Simulation summary

formula  symmetry  system  measured  method  remark  result
(Zn, Ti) co-doped layered hexagonal GaN with 25% Zn and 25% Ti on the cation sites, layers held flat  -  fully relaxed Ga₂₄Zn₁₂Ti₁₂N₄₈ supercell, one special quasi-random structure  -  r2SCAN  not checked against measurements  a-axis length 3.374 angstrom; lattice parameter c 4.575 angstrom
YPd  Cmcm  -  -  PBEsol  -  unit cell dimension a 3.6747 angstrom; length of lattice vector b 10.3929 angstrom; c 4.5214 angstrom
layered hexagonal (held flat) Ga0.75Sc0.25N with La on 8.33% of the cation sites  -  stress-free, one quasi-random Ga32Sc12La4N48 cell  -  PBEsol  not checked against measurements  a-axis length 3.495 angstrom; lattice parameter c 4.663 angstrom
zinc blende ZnO with Be on 16.7% of the cation sites  -  stress-free, one quasi-random Zn40Be8O48 cell  -  PBEsol  not checked against measurements  a-axis length 4.416 angstrom
La-doped wurtzite AlN with La on 16.7% of cation sites, confined to alternate (0001) planes  -  no applied stress or strain, modeled with an Al₄₀La₈N₄₈ cell  -  r2SCAN+rVV10  not checked against measurements  a-axis length 3.242 angstrom; lattice parameter c 5.227 angstrom
(Ca, Si) co-doped layered hexagonal AlN with 12.5% Ca and 12.5% Si on the cation sites, layers held flat  -  fully relaxed Al₃₆Ca₆Si₆N₄₈ supercell, one special quasi-random structure  -  r2SCAN  not checked against measurements  a-axis length 3.361 angstrom; lattice parameter c 4.235 angstrom
(Zn, Mo) co-doped layered hexagonal GaN with 12.5% Zn and 4.17% Mo on the cation sites, layers held flat  -  fully relaxed Ga₄₀Zn₆Mo₂N₄₈ supercell, one special quasi-random structure  -  LDA  not checked against measurements  a-axis length 3.289 angstrom; lattice parameter c 4.701 angstrom
the 180° domain wall on (10-10) in wurtzite Al0.583Y0.417N  -  the zigzag inversion boundary IDB*, one random arrangement of 216 sites  -  r2SCAN+rVV10  -  monodomain lattice parameter a 3.410 angstrom; single-domain lattice parameter c 5.195 angstrom
h-BN-like AlN with 16.7% Y substitution on the cation sublattice, layers constrained to be planar  -  lattice-matched in plane to wurtzite (0001), biaxially strained by -3%, one SQS supercell (Al₄₀Y₈N₄₈)  -  LDA  not checked against measurements  a-axis length 3.109 angstrom; lattice parameter c 5.460 angstrom
polar orthorhombic (Pca21) HfO2 with Y on 6.25% of the cation sites, Ce on 3.12% of the cation sites and compensating vacancies on 1.56% of the O sites  -  stress-free, one quasi-random Hf29Y2CeO63 cell  -  LDA  -  a-axis length 5.199 angstrom; unit-cell dimension along the b axis 5.005 angstrom; lattice parameter c 5.038 angstrom
(Zn, Hf) co-doped layered hexagonal GaN with 4.17% Zn and 4.17% Hf on the cation sites, layers held flat  -  fully relaxed Ga₄₄Zn₂Hf₂N₄₈ supercell, one special quasi-random structure  -  LDA  not checked against measurements  a-axis length 3.298 angstrom; lattice parameter c 4.672 angstrom
Nb  Im3̄m  -  a = 3.301 Å (bcc, 298 K)  PBEsol  -  unit cell dimension a 3.272 angstrom
perovskite CaTiO3 with 4 La for Ca and 4 Ga for Ti in 8 formula units  -  one quasi-random cell, stress-free, space group P1, pseudocubic axes a ≤ b ≤ c  -  r2SCAN+rVV10  not checked against measurements  unit-cell dimension a 3.854 angstrom; length of lattice vector b 3.857 angstrom; c 3.862 angstrom; V per formula unit 57.39 Å^3
h-BN-like GaN with 4.17% Lu substitution on the cation sublattice, layers constrained to be planar  -  fully relaxed Ga₄₆Lu₂N₄₈ supercell, one special quasi-random structure  -  r2SCAN  not checked against measurements  a-axis length 3.328 angstrom; lattice parameter c 4.738 angstrom
wurtzite-structure Al₀.₆₇Sc₀.₃₃N with 12.5% cation-site occupancy by titanium and 4.17% charge-compensating metal-site vacancies  -  fully relaxed Al₂₄Sc₁₆Ti₆N₄₈ supercell, one special quasi-random structure  -  HSE06  not checked against measurements  a-axis length 3.345 angstrom; lattice parameter c 4.782 angstrom
GaN in the NaCl (B1) structure containing 16.7% yttrium on the metal sites  -  fully relaxed Ga₄₀Y₈N₄₈ supercell, one special quasi-random structure  -  LDA  not checked against measurements  a-axis length 4.382 angstrom
polar Pca2₁ phase of ZrO₂ with 6.25 cat.% Gd and compensating vacancies on 1.56% of O sites  -  (001) film, equibiaxial strain -2%, one SQS realization, cell contents Zr₃₀Gd₂O₆₃  -  r2SCAN  not checked against measurements  a-axis length 5.186 angstrom; unit-cell dimension along the b axis 4.997 angstrom; lattice parameter c 5.207 angstrom
wurtzite AlN with Zn on 16.7% of the cation sites and Ti on 16.7% of the cation sites  -  (0001) film at +3% biaxial strain, one quasi-random Al32Zn8Ti8N48 cell  -  r2SCAN  not checked against measurements  a-axis length 3.263 angstrom; lattice parameter c 4.905 angstrom
Sc₃Ni₄Ge₄  Immm  c > b > a  -  r2SCAN  -  unit cell dimension a 3.892 angstrom; length of lattice vector b 6.572 angstrom; c 12.839 angstrom
zb-GaN:Ti with Ti on 18.8% of cation sites and compensating cation vacancies on 6.25%  -  fully relaxed Ga₃₆Ti₉N₄₈ supercell, one special quasi-random structure  -  PBEsol  not checked against measurements  a-axis length 4.518 angstrom
wurtzite AlN with Mg on 12.5% of the cation sites and Hf on 12.5% of the cation sites, with the dopants filling adjacent basal planes in turn  -  stress-free, Al36Mg6Hf6N48 cell  -  PBEsol  not checked against measurements  a-axis length 3.184 angstrom; lattice parameter c 5.130 angstrom
h-BN-like AlN with 33.3% Lu substitution on the cation sublattice, layers constrained to be planar  -  lattice-matched in plane to wurtzite (0001), biaxially strained by -1%, one SQS supercell (Al₃₂Lu₁₆N₄₈)  -  LDA  not checked against measurements  a-axis length 3.257 angstrom; lattice parameter c 4.665 angstrom
beta-MoB  Cmcm  -  a = 3.142, b = 8.496, c = 3.072 Å (on the paper's own axes)  RPBE  -  unit cell dimension a 3.1724 angstrom; length of lattice vector b 8.5602 angstrom; c 3.1022 angstrom
wurtzite AlN with In on 4.17% of the cation sites and Y on 4.17% of the cation sites  -  stress-free, one quasi-random Al44In2Y2N48 cell  -  LDA  not checked against measurements  a-axis length 3.135 angstrom; lattice parameter c 4.997 angstrom
layered hexagonal (held flat) AlN with Zn on 33.3% of the cation sites and V on 16.7% of the cation sites  -  stress-free, one quasi-random Al24Zn16V8N48 cell  -  PBEsol  not checked against measurements  a-axis length 3.322 angstrom; lattice parameter c 4.359 angstrom
polar orthorhombic (Pca21) HfO2 with Ti on 6.25% of the cation sites  -  (111) film at +1% biaxial strain, one quasi-random Hf30Ti2O64 cell  -  PBEsol  not checked against measurements  a-axis length 5.249 angstrom; unit-cell dimension along the b axis 5.016 angstrom; lattice parameter c 5.040 angstrom
wurtzite AlN doped with 8.33% La on the cation sites, with the dopants aligned in continuous columns along the c axis  -  no applied stress or strain, modeled with an Al₄₄La₄N₄₈ cell  -  PBEsol  not checked against measurements  a-axis length 3.175 angstrom; lattice parameter c 5.104 angstrom
wurtzite ZnO alloyed with Na and Y at 4.17% and 4.17% of the cation sites, respectively  -  fully relaxed Zn₄₄Na₂Y₂O₄₈ supercell, one special quasi-random structure  -  HSE06  not checked against measurements  a-axis length 3.289 angstrom; lattice parameter c 5.230 angstrom
α-NbPd₃  -  -  a = 3.895, c = 7.913 Å (D022)  PBEsol  -  unit cell dimension a 3.8777 angstrom; c 7.9644 angstrom
indium-doped wurtzite AlN (16.7% of cation sites)  -  (0001) film, equibiaxial strain +1%, one SQS realization, cell contents Al₄₀In₈N₄₈  -  r2SCAN+rVV10  not checked against measurements  a-axis length 3.204 angstrom; lattice parameter c 5.070 angstrom
face-centered cubic Ba  -  -  -  r2SCAN  the lattice has imaginary phonons at 295 K in one or more functionals  unit cell dimension a 6.450 angstrom
LuAuAl  P6̄2m  -  -  r2SCAN  -  unit cell dimension a 7.115 angstrom; c 4.064 angstrom